1. Cs2Be2Br3Cl3 (space group #1): PBEsol aggregate shear-wave velocity VS 1.093 km s⁻¹, Debye temperature from elastic wave velocities 115.8 K
2. Rb4SeS5 (space group Cm): PBEsol aggregate shear-wave velocity VS 1.710 km s⁻¹, Debye temperature from elastic wave velocities 183.1 K
3. Cd2SiGePSbAs2 (space group #1): SevenNet-l3i5 (machine-learned potential) aggregate shear-wave velocity VS 1.859 km s⁻¹, Debye temperature from elastic wave velocities 209.3 K
4. Zn2Cd3In2S8 (space group F222): PET-OMAD-S (machine-learned potential) aggregate shear-wave velocity VS 2.109 km s⁻¹, Debye temperature from elastic wave velocities 245.6 K
5. BaCaW2O8 (space group #82): r2SCAN aggregate shear-wave velocity VS 2.176 km s⁻¹, Debye temperature from elastic wave velocities 294.1 K
6. BaSrMg4In2Ga2 (space group #38): PET-MAD-S 1.6 (machine-learned potential) aggregate shear-wave velocity VS 2.283 km s⁻¹, Debye temperature from elastic wave velocities 251.4 K
7. TaV3Pt4Al4 (space group #215): PET-OMat-S (machine-learned potential) aggregate shear-wave velocity VS 2.329 km s⁻¹, Debye temperature from elastic wave velocities 300.1 K
8. In2SnS5 (space group #1): PBEsol aggregate shear-wave velocity VS 1.665 km s⁻¹, Debye temperature from elastic wave velocities 179.1 K
9. CaSn2Se3 (space group Immm): LDA aggregate shear-wave velocity VS 2.440 km s⁻¹, Debye temperature from elastic wave velocities 273.9 K
10. NaAgTe (space group #67): PBEsol aggregate shear-wave velocity VS 1.175 km s⁻¹, Debye temperature from elastic wave velocities 125.6 K
11. Na2Fe2OSe2 (space group #139): PBEsol aggregate shear-wave velocity VS 2.422 km s⁻¹, Debye temperature from elastic wave velocities 312.7 K [measured: Debye temperature = 277 K (polycrystal, calorimetric, T^3 term of low-temperature heat capacity)]
12. Ti6Nb4CoPd (space group #139): MACE-MPA-0 (machine-learned potential) aggregate shear-wave velocity VS 1.697 km s⁻¹, Debye temperature from elastic wave velocities 225.3 K
13. YLuTa2O8 (space group C2): MACE-MPA-0 (machine-learned potential) aggregate shear-wave velocity VS 2.898 km s⁻¹, Debye temperature from elastic wave velocities 417.4 K
14. VGa (space group #65): vdW-DF-cx aggregate shear-wave velocity VS 2.870 km s⁻¹, Debye temperature from elastic wave velocities 399.7 K
15. Cr2SnGe3 (space group #38): PET-OMat-S (machine-learned potential) aggregate shear-wave velocity VS 3.076 km s⁻¹, Debye temperature from elastic wave velocities 410.4 K
16. Rb2LuGaBrCl5 (space group #1): HSE06 aggregate shear-wave velocity VS 1.243 km s⁻¹, Debye temperature from elastic wave velocities 129.6 K
17. Cd3ZnHgSe4Te (space group Cm): Stillinger-Weber (force field) aggregate shear-wave velocity VS 2.075 km s⁻¹, Debye temperature from elastic wave velocities 227.1 K
18. WCoPt (space group Imm2): HSE06 aggregate shear-wave velocity VS 2.823 km s⁻¹, Debye temperature from elastic wave velocities 394.4 K
19. In3GaGe4O14 (space group #166): PBEsol aggregate shear-wave velocity VS 3.508 km s⁻¹, Debye temperature from elastic wave velocities 537.5 K
20. CaF2 (space group #62): PBEsol aggregate shear-wave velocity VS 3.016 km s⁻¹, Debye temperature from elastic wave velocities 436.9 K [measured: CaF2 (Fm-3m): Debye temperature = 475 K (calorimetric, Debye fit to heat capacity data, heat capacity fit); CaF2 (fluorite, Fm-3m): transverse speed of sound = 3.659 km/s (298 K, Hill average of single-crystal constants, pulse ultrasonic)]
21. MgCu2GeTe3Se (space group #8): PBEsol aggregate shear-wave velocity VS 1.940 km s⁻¹, Debye temperature from elastic wave velocities 217.7 K
22. Mg2CdZnSe2S2 (space group #8): SevenNet-0 (machine-learned potential) aggregate shear-wave velocity VS 2.201 km s⁻¹, Debye temperature from elastic wave velocities 252.1 K
23. Rb2GeClBr3 (space group #71): PBEsol aggregate shear-wave velocity VS 1.527 km s⁻¹, Debye temperature from elastic wave velocities 156.9 K
24. Y2In2Se3S3 (space group #1): PBEsol aggregate shear-wave velocity VS 1.910 km s⁻¹, Debye temperature from elastic wave velocities 218.8 K
25. ScIn2AlO6 (space group #12): PBEsol aggregate shear-wave velocity VS 3.857 km s⁻¹, Debye temperature from elastic wave velocities 575.4 K
26. Sr2CdPbS4 (space group #10): PBEsol aggregate shear-wave velocity VS 2.313 km s⁻¹, Debye temperature from elastic wave velocities 264.0 K
27. ScAl2F9 (space group P-3m1): PBEsol aggregate shear-wave velocity VS 4.633 km s⁻¹, Debye temperature from elastic wave velocities 650.7 K
28. La4SnSe2S (space group I4/mmm): PBEsol aggregate shear-wave velocity VS 2.392 km s⁻¹, Debye temperature from elastic wave velocities 260.2 K
29. AlGa3Se6 (space group #1): PBEsol aggregate shear-wave velocity VS 2.110 km s⁻¹, Debye temperature from elastic wave velocities 239.5 K
30. CsZnSbBr5Cl (space group #1): PBEsol aggregate shear-wave velocity VS 1.118 km s⁻¹, Debye temperature from elastic wave velocities 112.4 K
31. CaTlInBr3Cl (space group #8): PET-OMAD-S (machine-learned potential) aggregate shear-wave velocity VS 1.179 km s⁻¹, Debye temperature from elastic wave velocities 122.0 K
32. Mg5TeSe4 (space group #71): PBEsol aggregate shear-wave velocity VS 3.052 km s⁻¹, Debye temperature from elastic wave velocities 362.6 K